Simulation summary

When a Na4SnS4(001) slab [P-421c, #114] (13.9 Å thin film) is calculated with HSE06@PBE, the computed smallest direct gap is 3.110 eV. When WSSe (alloy, P63/mmc) is measured, the optical gap is 1.77 eV (1 layer, micro-photoluminescence peak). We ran HSE06@PBE on an atomically thin sheet of WSSe [P3m1, #156] (3-layer-thick film) and found that its computed smallest direct gap is 1.096 eV. Measurements on bulk BAs (F-43m) find a smallest direct gap of 4.12 eV (298 K, ellipsometry). We ran HSE03 on an atomically thin sheet of BAs [P63/mmc, #194] (2-layer-thick film) and found that its computed smallest direct gap is 0.532 eV. As measured, bulk PbF2 (cubic, Fm-3m) has a band gap of 5.0 eV. When a β-PbF2(111) slab (13.6 Å thin film) is calculated with DFT (PBEsol), the computed smallest direct gap is 4.264 eV. Experiment gives bulk AlAs (zinc blende, F-43m) a smallest direct gap of 2.9 eV (photoresponse of surface barrier contact). We ran HSE06@PBE on a zinc-blende AlAs(110) slab [F-43m, #216] (8.0 Å thin film) and found that its computed smallest direct gap is 2.375 eV. When an AlBN2(11-20) slab [P3m1, #156] (5.7 Å thin film) is calculated with PBE0@PBE, the computed smallest direct gap is 4.442 eV. We ran HSE06@PBE on a Na2HgO2(110) slab [I4/mmm, #139] (9.8 Å thin film) and found that its computed smallest direct gap is 3.389 eV. Experimentally, GaN (F-43m) has a band gap of 3.23 eV (zincblende, direct, modulated photoreflectance). When beta-GaN is calculated with HSE06@PBE, the computed smallest direct gap is 3.031 eV. We ran DFT (PBE) on a Ga3AlP3As(11-20) slab [R3m, #160] (5.8 Å thin film) and found that its computed smallest direct gap is 0.465 eV. As measured, SiO2 (P42/mnm) has an optical gap of 8.75 eV (single crystal, 290 K, optical absorption threshold). When quartz (SiO2) [P3221, #154] is calculated with DFT (PBE), the computed smallest direct gap is 6.141 eV. As measured, bulk YTaO4 (C2/c) has an optical gap of 5.0 eV (single crystal, absorption edge from Tauc plots of polarized transmittance). We ran DFT (PBEsol) on an YTaO4(100) slab [I-4m2, #119] (6.0 Å thin film) and found that its computed smallest direct gap is 1.954 eV. Measurements on bulk CdS (wurtzite, P63mc) find a band gap of 2.41 eV (300 K). When a wurtzite CdS(10-10) slab [P63mc, #186] (7.2 Å thin film) is calculated with DFT (PBEsol), the computed smallest direct gap is 1.563 eV. When yellow-phase CsPbI3 is calculated with HSE06@PBE, the computed smallest direct gap is 3.176 eV. When an InGa2As3(11-20) slab [P3m1, #156] (4.2 Å thin film) is calculated with WC, the computed smallest direct gap is 1.824 eV. We ran HSE06@PBE on the (010) surface of Si2GeN4 [P21/m] (5.9 Å film) and found that its computed smallest direct gap is 2.985 eV. We ran DFT (LDA) on an atomically thin sheet of BiSbTe3 [R3m, #160] (3-layer-thick film) and found that its computed smallest direct gap is 0.345 eV. We ran PBE+D3(BJ) on ordered SnS1.8Se0.2 [Cm, #8] and found that its computed smallest direct gap is 1.132 eV. Experimentally, bulk GaP (F-43m) has a smallest direct gap of 2.77 eV (298 K, spectroscopic ellipsometry). When a zinc-blende GaP(110) slab (13.5 Å thin film) is calculated with PBEsol+D3(BJ), the computed smallest direct gap is 1.629 eV. In the lab, bulk WS2 (3R, R3m) shows a smallest direct gap of 2.06 eV (77 K, A exciton transition energy, exciton binding not added). We ran GLLB-SC on an atomically thin sheet of 3R-WS2 (1 monolayer) and found that its computed smallest direct gap is 2.570 eV. When ordered Sc0.75Al0.25N [C2/m, #12] is calculated with DFT (PBEsol), the computed smallest direct gap is 1.263 eV. As measured, bulk SiC (3C, F-43m) has a smallest direct gap of 6.0 eV (298 K). We ran RPBE on a SiC(010) slab [Cm, #8] (4.3 Å thin film) (remark: doubtful: the gap is so narrow that the bands may be crossed or inverted) and found that its computed smallest direct gap is 0.413 eV. We ran DFT (PBE) on a RbBSe3(010) slab [P21/c, #14] (12.3 Å thin film) and found that its computed smallest direct gap is 1.852 eV. When the (110) surface of YScN2 [P4/mmm] (11.8 Å film) is calculated with WC (remark: doubtful: the gap is so narrow that the bands may be crossed or inverted), the computed smallest direct gap is 0.057 eV. In experiments on InTe (P63/mmc), the band gap is 2.1 eV (film, 1 layer, scanning tunnelling spectroscopy). When an atomically thin sheet of InTe [P63/mmc, #194] (2-layer-thick film) is calculated with DFT (LDA), the computed smallest direct gap is 0.952 eV. We ran GLLB-SC on an atomically thin sheet of Sn2PtS2Se4 [Cm, #8] (2-layer-thick film) and found that its computed smallest direct gap is 1.461 eV. As measured, bulk SnS (orthorhombic, Pnma) has a smallest direct gap of 1.3 eV. We ran HSE06@PBE on an α-SnS(010) slab [Pnma, #62] (4.0 Å thin film) and found that its computed smallest direct gap is 1.973 eV. In experiments on InP0.6As0.4 (alloy, F-43m), the band gap is 0.93 eV (film, 4 K, photoluminescence). We ran hybrid DFT (HSE06) on an ordered InP0.6As0.4(100) slab [I-4m2, #119] (8.4 Å thin film) and found that its computed smallest direct gap is 1.798 eV. When ordered Sc0.5In0.5N [P4/mmm, #123] is calculated with HSEsol, the computed smallest direct gap is 2.065 eV. In experiments on GeSe (Pnma), the smallest direct gap is 1.52 eV (nanostructure, 4 layers, diffuse reflectance). When an atomically thin sheet of orthorhombic GeSe (3-layer-thick film) is calculated with DFT (LDA), the computed smallest direct gap is 0.854 eV. When the (11-20) surface of La2O2Se [P-3m1] (8.1 Å film) is calculated with HSE06@PBE, the computed smallest direct gap is 3.493 eV. When LiGaO2 (Pna21) is measured, the optical gap is 5.6 eV (at an unstated temperature, on a sample made by ion exchange). When LiGaO2 [Pna21] is calculated with LAK, the computed smallest direct gap is 4.145 eV. When a Ga2AlAs3(11-20) slab [P3m1, #156] (10.0 Å thin film) is calculated with DFT (r2SCAN), the computed smallest direct gap is 1.488 eV.